Simulation summary

We ran r2SCAN on Sc8CN3 [R-3m] and found that its density of states within about 0.4 eV of the Fermi level is 0.595 states/eV per atom.

We ran AM05 on Ge3Si6C [Imm2] (remark: doubtful: the average over energy may be far from the value at the Fermi level itself, and can even change the other way) and found that its density of states within about 0.4 eV of the Fermi level is 0.082 states/eV per atom.

We ran LAK on PbBiO2Cl [Cmcm] and found that its computed band gap is 2.80 eV. Experiment gives PbBiO2Cl (Cmcm) an optical gap of 2.45 eV (at an unstated temperature, by diffuse reflectance, on a powder).

When a thin (010)-oriented layer of Ca₃Pd (with a thickness of about 10 Å) is calculated with TASK, the density of states within about 0.2 eV of the Fermi level is 0.608 states/eV per atom.

When a neutral vacant cobalt site (site 1 of 3) in Co₆NiSi₇ [C2/m] (28-atom host supercell, chemical potentials taken from the elemental phases) is calculated with HSE06 (remark: doubtful: it includes the strain energy of another functional's geometry), the formation energy is 0.69 eV.

When the (001) surface of RhIn4 [P4/mmm] (6.0 Å film) is calculated with PBEsol, the surface energy is 0.71 J/m2.

When TiS [P-6m2] is calculated with r2SCAN, the density of states within about 0.4 eV of the Fermi level is 0.265 states/eV per atom.

We ran PBEsol on P substituting for B in Sr2Pt6BSb [R-3m] (1 in 4) and found that its substitution energy is 0.37 eV.